AgAuTe4 (P2/c): calculated and measured properties

Density: calculated: vdW-DF3-opt2 8.08 g/cm³; r2SCAN meta-GGA 7.661 g/cm³; GGA-PBE 7.66 g/cm³; r2SCAN+rVV10 7.95 g/cm³; GGA-PBEsol 8.389 g/cm³ | measured: 8 g/cm³ (sylvanite); 8.16 g/cm³ (sylvanite, from specific gravity); 8.161 g/cm³ (sylvanite); 8.1 g/cm³
Volume: calculated: PBE0 29.66 Å³/atom; MS2 27.25 Å³/atom; OFR2 27.78 Å³/atom; r2SCAN meta-GGA 29.43 Å³/atom; HSE06 hybrid DFT 29.5 Å³/atom; vdW-DF3-opt2 27.91 Å³/atom; revPBE+D3 25.96 Å³/atom; DFT-LDA 25.89 Å³/atom; AM05 27.29 Å³/atom; RPBE 32.07 Å³/atom; vdW-DF2 33.8 Å³/atom; GGA-PBE 29.45 Å³/atom; SCAN 28.38 Å³/atom; revPBE 31.17 Å³/atom | measured: 27.81 Å³/atom (diffraction); 27.76 Å³/atom (diffraction)
Highest zone-center phonon (calculated without LO-TO splitting): calculated: optB86b-vdW 163 cm⁻¹; r2SCAN+D4 172 cm⁻¹; DFT-LDA 171 cm⁻¹; PBE+D3 167 cm⁻¹; GGA-PBEsol 169.2 cm⁻¹; revPBE 161 cm⁻¹; BEEF-vdW 155 cm⁻¹; vdW-DF2 139 cm⁻¹; OFR2 171 cm⁻¹; GGA-PBE 163 cm⁻¹; AM05 170 cm⁻¹; r2SCAN meta-GGA 170 cm⁻¹; r2SCAN+rVV10 172 cm⁻¹; revTPSS 170 cm⁻¹ | measured: 158 cm⁻¹ (300 K, polarized Raman)
Band gap: calculated: optB88-vdW 0.00 eV; DFT-LDA 0.00 eV; SCAN 0.00 eV; GGA-PBE 0.00 eV; mBJ 0.00 eV; HSE06 with spin-orbit coupling 0.00 eV; LAK 0.11 eV; r2SCAN-L 0.00 eV; HSEsol 0.00 eV; rVV10 0.00 eV; GGA-PBEsol 0.00 eV; r2SCAN+D3 0.00 eV; PBE0 0.74 eV; r2SCAN meta-GGA 0.00 eV | measured: 0 eV (metallic, no gap)
Bulk modulus: calculated: PET-OMAD, Reuss's bound at 300 K, on a structure that the potential relaxed and DFT didn't 32.1 GPa; r2SCAN+D3 35.3 GPa; rVV10 34.8 GPa; GGA-PBEsol 36.84 GPa; GGA-PBE 27.4 GPa; revTPSS 35.3 GPa; HSE06 hybrid DFT 28.6 GPa; PBE0 29.4 GPa; DFT-LDA 41.3 GPa; BEEF-vdW, Reuss's bound, as under hydrostatic pressure 25 GPa; B3LYP 20 GPa; MS2, Reuss's bound, as under hydrostatic pressure 30.2 GPa; r2SCAN meta-GGA 31 GPa; HSE06, Reuss's bound, as under hydrostatic pressure 26.4 GPa | measured: 41.1 GPa (low-pressure monoclinic P2/c, single crystal, 300 K, high-pressure XRD)